Calculated properties

NiCuIn4 (P4/mmm, no. 123)
functional: SevenNet-0 (machine-learned potential)
lowest q = 0 optical phonon frequency ν_opt (minus sign if imaginary): 58.77 1/cm

CrB-type nickel monoboride, under uniaxial strain of -3% in the [010] direction
functional: r2SCAN
lowest q = 0 optical phonon frequency ν_opt (minus sign if imaginary): 215.6 1/cm

VCrB2 (Amm2), at 10 GPa
functional: HSE06
lowest q = 0 optical phonon frequency ν_opt (minus sign if imaginary): 292.9 1/cm

ScVN2 (R-3m), on the lattice of ScTiN2
functional: PBEsol
lowest q = 0 optical phonon frequency ν_opt (minus sign if imaginary): 177.6 1/cm

LaPdAs (I4_1md, no. 109)
functional: r2SCAN
lowest q = 0 optical phonon frequency ν_opt (minus sign if imaginary): 41.26 1/cm

Sc2ZrIn (P4/mmm, no. 123), -2% equibiaxial strain in (001)
functional: r2SCAN
lowest q = 0 optical phonon frequency ν_opt (minus sign if imaginary): 107.5 1/cm

Ga3NAs2 (I-4m2, no. 119)
functional: PET-OMat-S+D3(BJ) (machine-learned potential)
lowest q = 0 optical phonon frequency ν_opt (minus sign if imaginary): 64.54 1/cm

ordered MgS0.6Se0.4 (I-4m2, no. 119)
functional: r2SCAN
lowest q = 0 optical phonon frequency ν_opt (minus sign if imaginary): 64.41 1/cm
one-third of the trace of the high-frequency dielectric tensor: 3.969
direction-averaged n(0): 1.992
signed birefringence (nε − nω): -0.002

Sn2HfTe6 (C2/m, no. 12)
functional: rev-vdW-DF2
lowest q = 0 optical phonon frequency ν_opt (minus sign if imaginary): 24.19 1/cm

Sc3Sb2Se (Immm, no. 71)
functional: HSE06
lowest q = 0 optical phonon frequency ν_opt (minus sign if imaginary): 66.49 1/cm

SrZnC2O6 (R-3, no. 148), +0.75% equibiaxial strain in (10-10)
functional: PBEsol
lowest q = 0 optical phonon frequency ν_opt (minus sign if imaginary): 85.24 1/cm
one-third of the trace of the high-frequency dielectric tensor: 3.047
direction-averaged n(0): 1.746

Al5Sn (Cmmm)
functional: PBEsol
lowest q = 0 optical phonon frequency ν_opt (minus sign if imaginary): 40.08 1/cm

ZrRu4Si3 (P4/mmm)
functional: PBEsol
lowest q = 0 optical phonon frequency ν_opt (minus sign if imaginary): 106.7 1/cm
phonon contribution to the basal-plane electrical resistivity at room temperature: 21.33 μΩ-cm
phonon contribution to the c-axis resistivity at room temperature: 110.7 μΩ-cm
electron-phonon coupling parameter: 0.253
electron mean free path at room temperature: 17.87 nm

Li2O (lithium oxide) (P4_2/mnm, no. 136), -2.4% equibiaxial strain in (110)
functional: PBEsol
lowest q = 0 optical phonon frequency ν_opt (minus sign if imaginary): 132.0 1/cm
one-third of the trace of the high-frequency dielectric tensor: 3.067
direction-averaged n(0): 1.751
experimental value: unstrained Li2O (Fm-3m): electronic permittivity = 2.68 (infrared reflectivity), refractive index = 1.644 (at 589 nm, handbook value)

VGa (Cmcm, no. 63), (001) in-plane biaxial strain of +1.5%, no out-of-plane cell relaxation
functional: PBEsol
lowest q = 0 optical phonon frequency ν_opt (minus sign if imaginary): 12.83 1/cm

BaNi3 (R-3m, no. 166), under uniaxial strain of +1% in the [0001] direction
functional: HSE06
lowest q = 0 optical phonon frequency ν_opt (minus sign if imaginary): -174.6 1/cm